DFT results

Crystal  Space group  Case  experiment  Method  Remark  Result
ordered ZnSe₀.₂₅S₀.₇₅  P4̄3m, cubic  -  -  HSE06@PBE  -  computed VBM–CBM gap 3.03 eV
MgO  Fm-3m  -  volume = 9.33 Å³/atom (298 K, diffraction)  DFT (r2SCAN)  -  average volume per atom 9.3 Å3/atom
Ba2HfZrO6  P4/mmm  -2.4% biaxial strain in the (110) plane, other dimensions held  -  SCAN  doubtful  directionally averaged hole effective mass (harmonic mean) 1.269 m0
ordered ZnS₀.₅Te₀.₅  P6₃mc, hexagonal  P3m1 ordering, 50% unlike pairs  -  PET-MAD-S 1.6 (machine-learned potential)  -  energy difference ΔE with respect to the P3m1 arrangement having 25% dissimilar-atom pairs 6.778 meV atom⁻¹
Se₄SnZr  P3̄m1, trigonal  -  -  HSE06@PBE  -  computed smallest direct gap 1.661 eV
Hf2GeSiO8  Pm  +1.5% shear strain between [001] and [010]  -  HSE06@PBE  -  computed smallest direct gap 4.467 eV
BaHfO₇V₂  Imma, orthorhombic  -  -  DFT (r2SCAN)  -  electronic DOS in a window of about ±0.4 eV centered on the Fermi energy 0.194 states/eV per atom; spin polarization P close to the Fermi level 97.97 %; highest spin magnetic moment among all atomic sites 1.202 Bohr magnetons
B1 columbium carbide  -  at 1.5 GPa  -  WC  -  electronic DOS in a window of about ±0.2 eV centered on the Fermi energy 0.359 states/eV per atom; mean magnitude of the group velocity on the Fermi surface 8.220 10⁵ m/s